Simulation summary

According to SevenNet-l3i5 (machine-learned potential), Pt4Nb (#87) has a V/N of 16.0 Å^3/atom.
According to PET-OMat-S (machine-learned potential), beta-Ga2O3 ((100) biaxial strain, ε = +2.4%) has a V/N of 11.2 Å^3/atom. When unstrained Ga2O3 (C2/m) is measured, the volume is 10.44 Å³/atom (273 K, diffraction).